DFT results

* Mo2S4Te2W (Cm, No. 8), +1% uniaxial deformation along [010]: r2SCAN+D3(BJ) lowest optical phonon frequency at Γ (imaginary shown as negative) 90.43 1/cm
* cesium lanthanum telluride (CsLaTe2) (R3m, No. 160): HSE a-axis length 4.736 Å, cell length c 27.05 Å, calculated density 4.997 g/cm3, average nearest-neighbor distance 3.400 Å, minimum first-shell coordination distance d_min of Cs 3.831 Å, maximum first-shell bond length around cesium 3.912 Å
* zinc-blende cadmium(II) telluride (F-43m, No. 216), +4.5% uniaxial deformation along [110]: r²SCAN (remark: doubtful) total (electronic + ionic) dielectric constant 11.1 [measured: CdTe (F-43m): static permittivity = 10.4 (single crystal, 293 K, polished on pitch, infrared reflectivity)]
* magnesium tetraphosphide (P21/c, No. 14), at 5 GPa: GGA-PBEsol mean atomic volume 18.0 Å³/atom [measured: MgP4 (P21/c) at ambient pressure: volume = 19.46 Å³/atom (diffraction)]
* barium zirconium titanium nitride (Ba2ZrTiN4) (P4mm, No. 99): GGA-PBEsol mean atomic volume 16.7 Å³/atom
* CsS3Si (P-1, No. 2): BLYP (remark: doubtful: it includes the strain energy of another functional's geometry) E_f -0.82 eV atom⁻¹
* CdF6Si (R-3, No. 148), biaxial ε∥ = +2%, (10-10) plane: HSE (remark: without LO-TO splitting) highest phonon wavenumber at q = 0 (without LO–TO splitting) 707 1/cm
* Y2Ti2GeSi (P4mm): r²SCAN near-Fermi-level density of states (DOS, window half-width ≈ 0.2 eV) 0.941 states/eV per atom, orientationally averaged unscreened plasma frequency 2.428 eV, ωp (basal plane) 2.650 eV, Drude plasma frequency for light polarized along c 1.909 eV, ρ0λ averaged over transport directions 20.78 10⁻¹⁶ Ω m², (ρλ)_ab 17.77 10⁻¹⁶ Ω m²